Simulation summary

BaPPd (space group #194) | r2SCAN | density: 6.234 g/cm^3 | average nearest-neighbour interatomic distance: 2.755 Å | lattice constant a: 4.209 Å | unit cell dimension c: 9.540 Å | avg. NN distance at the Pd site (3 neighbors): 2.430 Å
Sr2BN2H (space group R-3m) | HSE06 | density: 3.182 g/cm^3 | average nearest-neighbour interatomic distance: 1.985 Å | lattice constant a: 4.034 Å | unit cell dimension c: 23.89 Å | avg. NN distance at the Sr site (3 neighbors): 2.485 Å
Ba2InO3F (space group P4/nmm) | HSE06 | density: 6.245 g/cm^3 | average nearest-neighbour interatomic distance: 2.338 Å | lattice constant a: 4.172 Å | unit cell dimension c: 13.95 Å | avg. NN distance at the In site (5 neighbors): 2.114 Å
tricopper diphosphide (space group #115) | r2SCAN | density: 6.109 g/cm^3 | average nearest-neighbour interatomic distance: 2.320 Å | lattice constant a: 3.453 Å | unit cell dimension c: 5.760 Å | average distance from the Cu site to its first coordination shell: 2.403 Å
AlGa4InNSb5 (space group #8) | r2SCAN | density: 5.481 g/cm^3 | average nearest-neighbour interatomic distance: 2.434 Å | lattice constant a: 21.65 Å | cell length b: 4.222 Å | unit cell dimension c: 7.326 Å | lattice parameter β (conventional cell): 109.3 degrees
Co2SrZr (space group #123) | r2SCAN | density: 6.258 g/cm^3 | average nearest-neighbour interatomic distance: 2.841 Å | lattice constant a: 3.325 Å | unit cell dimension c: 7.122 Å | avg. NN distance at the Sr site (14 neighbors): 3.300 Å
CaCuSi3 (space group I4mm) | r2SCAN | density: 3.704 g/cm^3 | average nearest-neighbour interatomic distance: 2.519 Å | lattice constant a: 4.172 Å | unit cell dimension c: 9.678 Å | avg. NN distance at the Cu site (5 neighbors): 2.379 Å
Ba3Br4I4Sr (space group #6) | r2SCAN | density: 4.968 g/cm^3 | average nearest-neighbour interatomic distance: 3.370 Å | lattice constant a: 8.718 Å | cell length b: 5.055 Å | unit cell dimension c: 10.06 Å | lattice parameter β (conventional cell): 90.42 degrees
In4SSb4Zn (space group #160) | r2SCAN | density: 5.348 g/cm^3 | average nearest-neighbour interatomic distance: 2.699 Å | lattice constant a: 4.536 Å | unit cell dimension c: 54.56 Å | avg. NN distance at the Zn site (4 neighbors): 2.668 Å
FeGe3Rh4 (space group #123) | PBEsol | density: 10.41 g/cm^3 | average nearest-neighbour interatomic distance: 2.586 Å | lattice constant a: 3.087 Å | unit cell dimension c: 11.47 Å | avg. NN distance at the Rh site (14 neighbors): 2.784 Å
Au2Y2Zn (space group #65) | r2SCAN | density: 9.425 g/cm^3 | average nearest-neighbour interatomic distance: 2.782 Å | lattice constant a: 4.429 Å | cell length b: 14.13 Å | unit cell dimension c: 3.586 Å | avg. NN distance at the Zn site (2 neighbors): 2.653 Å
BaBrO (space group #12) | HSE06+D3 | density: 4.907 g/cm^3 | average nearest-neighbour interatomic distance: 2.413 Å | lattice constant a: 6.998 Å | cell length b: 5.751 Å | unit cell dimension c: 7.861 Å | lattice parameter β (conventional cell): 93.78 degrees
VW (space group P21/m) | r2SCAN | density: 13.37 g/cm^3 | average nearest-neighbour interatomic distance: 2.593 Å | lattice constant a: 2.716 Å | cell length b: 4.338 Å | unit cell dimension c: 5.036 Å | lattice parameter β (conventional cell): 100.7 degrees
CoNiPt2 (space group #123) | r2SCAN | density: 15.83 g/cm^3 | average nearest-neighbour interatomic distance: 2.638 Å | average distance from Ni to its 12 nearest neighbors: 2.662 Å | average distance from Pt to its 12 nearest neighbors: 2.662 Å
InSbSeTe2 (space group #12) | r2SCAN+D3(BJ) | density: 6.225 g/cm^3 | average nearest-neighbour interatomic distance: 2.840 Å | lattice constant a: 20.21 Å | cell length b: 4.148 Å | unit cell dimension c: 7.308 Å | lattice parameter β (conventional cell): 96.35 degrees
CuGe2PdSc (space group #119) | r2SCAN | density: 7.288 g/cm^3 | average nearest-neighbour interatomic distance: 2.533 Å | lattice constant a: 3.936 Å | unit cell dimension c: 10.60 Å | avg. NN distance at the Sc site (16 neighbors): 3.162 Å
Be2Cd2S3Se (space group #156) | r2SCAN | density: 4.281 g/cm^3 | average nearest-neighbour interatomic distance: 2.256 Å | lattice constant a: 3.791 Å | unit cell dimension c: 13.03 Å | avg. NN distance at the Be site (4 neighbors): 2.240 Å
As2Be2Ca (space group #164) | PBEsol | density: 3.991 g/cm^3 | average nearest-neighbour interatomic distance: 2.435 Å | lattice constant a: 3.851 Å | unit cell dimension c: 6.736 Å | avg. NN distance at the Be site (7 neighbors): 2.519 Å [lab value: a = 3.876 Å (Guinier powder X-ray diffraction)]
AgB2LiTe4 (space group #82) | HSE06 | density: 5.687 g/cm^3 | average nearest-neighbour interatomic distance: 2.403 Å | lattice constant a: 6.107 Å | unit cell dimension c: 10.13 Å | avg. NN distance at the Te site (2 neighbors): 2.286 Å
CuMgP (space group #129) | r2SCAN | density: 4.410 g/cm^3 | average nearest-neighbour interatomic distance: 2.483 Å | lattice constant a: 3.822 Å | unit cell dimension c: 6.125 Å | smallest separation between any copper atom and another atom: 2.440 Å
BrCl3F4KRb3 (space group #38) | r2SCAN | density: 3.133 g/cm^3 | average nearest-neighbour interatomic distance: 2.442 Å | lattice constant a: 5.583 Å | cell length b: 5.589 Å | unit cell dimension c: 18.95 Å | avg. NN distance (Cl): 2.137 Å
Ga4Te5Se (space group Cm) | r2SCAN+D3(BJ) | density: 5.380 g/cm^3 | average nearest-neighbour interatomic distance: 2.568 Å | lattice constant a: 14.50 Å | cell length b: 3.959 Å | unit cell dimension c: 10.77 Å | lattice parameter β (conventional cell): 95.91 degrees
Hf2H4Se3S (space group Cm) | r2SCAN+D3(BJ) | density: 5.069 g/cm^3 | average nearest-neighbour interatomic distance: 1.860 Å | lattice constant a: 18.28 Å | cell length b: 3.727 Å | unit cell dimension c: 6.443 Å | lattice parameter β (conventional cell): 109.9 degrees
TaHfMoRh (space group P4mm) | r2SCAN | density: 13.71 g/cm^3 | average nearest-neighbour interatomic distance: 2.774 Å | lattice constant a: 3.241 Å | unit cell dimension c: 6.437 Å | avg. NN distance at the Hf site (14 neighbors): 3.003 Å